{"compound": "antiperovskite Ca3SnO", "space_group": "Pm-3m", "system": "+4.5% shear strain between [001] and [110]", "method": "DFT-HSE06", "calculated min. direct gap [eV]": 0.218}
{"compound": "CoAs", "space_group": "P63/mmc", "method": "SevenNet-l3i5 (machine-learned potential)", "θD from elastic constants [K]": 372.8, "experiment": "CoAs (orthorhombic MnP-type, Pnma): Debye temperature = 397 K (single crystal, calorimetric, heat capacity)"}